First-principles data

In the lab, CuO (C2/c) shows a volume of 10.13 Å³/atom (diffraction). PBEsol gives CuO (No. 186) a volume of 11 Å³ per atom.
Measurements on TeO2 (P41212) find a volume of 14.70 Å³/atom (diffraction). r2SCAN predicts that TeO2 (No. 43) (remark: doubtful: it relaxed to a cell whose proportions differ from the given one's by over 8%) has a volume of 16 Å³ per atom.
PBEsol predicts that ordered Sc2Si0.5Ge0.5S (No. 65) has a volume of 19 Å³ per atom.
AM05 gives AuAg3 (No. 25) a volume of 17 Å³ per atom.
PBEsol+SOC predicts that Hf5Zn4Al (No. 123) has a volume of 17 Å³ per atom.
r2SCAN gives Nb4W2Mo3 (No. 164) a volume of 17 Å³ per atom.
HSE06 gives KCO2H (No. 63) ((100) in-plane biaxial strain of +1%) a volume of 15 Å³ per atom.
rVV10 gives PbSnSeTe (No. 156) a volume of 38 Å³ per atom.
PBEsol predicts that Mn2Fe3Ga4 (No. 164) (at 12 gigapascals) has a volume of 11 Å³ per atom.
SevenNet-l3i5 (machine-learned potential) predicts that Mn2CrSi (No. 139) (remark: doubtful: it relaxed to a cell whose proportions differ from the given one's by over 8%) has a volume of 11 Å³ per atom.
PET-MAD-S 1.6 (machine-learned potential) gives HfTi4N5 (I4/mmm) (+0.75% uniaxial strain along [110]) a volume of 10 Å³ per atom.
In experiments on GeS2 (I-42d), the volume is 22.88 Å³/atom (diffraction). r2SCAN+D3(BJ) gives GeS2 (Pa-3) a volume of 18 Å³ per atom.